PBE predicts that a free-standing 2D crystal of BiSb$_3$S$_3$Te$_3$ has a lattice constant a of 4.150 Å, a lattice constant b of 7.184 Å and a height between the outermost atoms of 7.182 Å.

PBE gives a (1 0 0)-oriented surface of tetragonal LaIr$_2$Si$_2$ [I4/mmm] (4.1 Å thick layer) a surface energy of 1.75 J/m².

PBEsol gives a (11$\bar{2}$0)-oriented surface of rhombohedral In$_4$GaAs$_2$Sb$_3$ [R3m] (4.4 Å thick layer) an electron affinity of 3.76 eV.

LDA predicts that tetragonal Sc$_2$AsPO$_8$ [I$\bar{4}$m2] has a volume of 10.7 Å³ per atom.

r²SCAN gives a neutral Y monovacancy (V$_\text{Y}$) in cubic Y$_3$Au$_3$Sb$_4$ [I$\bar{4}$3d] (40-atom supercell) a mean outward shift of the defect site's first shell of neighbours of -0.008 Å and a largest shift of a host atom of 0.056 Å.

PBE+D4 gives a (0001)-oriented surface of rhombohedral GaAlO$_3$ [R$\bar{3}$] (17.9 Å thick layer) an ionization energy of 6.73 eV.

PET-OMat-S (machine-learned potential) gives a (11$\bar{2}$0)-oriented surface of rhombohedral TiTaC$_2$ [R$\bar{3}$m] (7.8 Å thick layer) a surface energy of 3.27 J/m².

PBE0@PBE predicts that a (0 1 0)-oriented surface of monoclinic SiGe$_2$N$_4$ [P2$_1$/m] (7.6 Å thick layer) has a theoretical band gap of 3.03 eV.

SCAN gives monoclinic Ga$_4$Al$_2$P$_3$As$_3$ [Cm] (remark: doubtful: it includes the strain energy of another functional's geometry) a formation energy of -0.49 eV per atom.

PBE predicts that tetragonal HfSiO$_4$ [I4$_1$/amd] has a theoretical smallest direct gap of 5.654 eV.

LDA gives a sheet of NbW3TeS3Se4 (remark: doubtful: it includes the strain energy of another functional's geometry) a formation energy of -0.69 eV per atom.

RPBE predicts that a substitutional O impurity at the N site (O$_\text{N}$) (site 2 of 4) in alpha-Si$_3$N$_4$ [P31c] (sublattice concentration 1/16) (remark: doubtful: it includes the strain energy of another functional's geometry) has a substitution energy of 1.36 eV.

PBE predicts that the (100) surface of NbAs [I41md] (3.5 Å film) has a mean distance to the nearest neighbour of 2.532 Å, a distance between the film's outermost nuclei of 4.993 Å and a shortest distance between two atoms of 2.489 Å.

WC gives a (1 0 0)-oriented surface of orthorhombic Al$_2$PAs [Pmn2$_1$] (5.9 Å thick layer) an ionization energy of 5.38 eV.

LDA predicts that trigonal TaWN$_2$ [P3m1] (remark: doubtful) has a lattice constant c of 6.130 Å.

GFN1-xTB (tight binding) predicts that a neutral O interstitial in NbW3S2Se6 [P1] (24-atom cell) has a density of states within about 0.4 eV of the Fermi level of 0.291 states/eV per atom.

BLYP gives a (0 1 0)-oriented surface of orthorhombic Ti$_2$HfCN$_2$ [Imm2] (8.7 Å thick layer) (remark: doubtful: it includes the strain energy of another functional's geometry) a surface energy of 1.02 J/m².

PBE+D3(BJ) gives NbWSe4 [C2/m] (remark: doubtful) a density of states within about 0.4 eV of the Fermi level of 0.458 states/eV per atom.

HSE06 gives a (1 1 0)-oriented surface of zircon LuVO$_4$ (10.0 Å thick layer) a theoretical band gap of 4.24 eV. In the lab, bulk LuVO4 (I41/amd) shows a band gap of 3.87 eV (luminescence excitation spectra).

PBEsol gives cubic Ag$_3$Zn [Pm$\bar{3}$m] a volume of 16.0 Å³ per atom.

PBE+D4 predicts that a (1 0 0)-oriented surface of monoclinic MgSiO$_3$ [C2/m] (6.3 Å thick layer) has an electron affinity of 2.91 eV.

LAK predicts that monoclinic YCl$_3$ [C2/m] has a hole mass (harmonic mean over directions) of 1.499 m_e.

r²SCAN predicts that a (11$\bar{2}$0)-oriented surface of hexagonal HfVN$_2$ [P$\bar{6}$m2] (8.9 Å thick layer) (remark: doubtful: it includes the strain energy of another functional's geometry) has a surface energy of 1.43 J/m².

r²SCAN gives hexagonal AcN [P6$_3$mc] a volume of 25.0 Å³ per atom.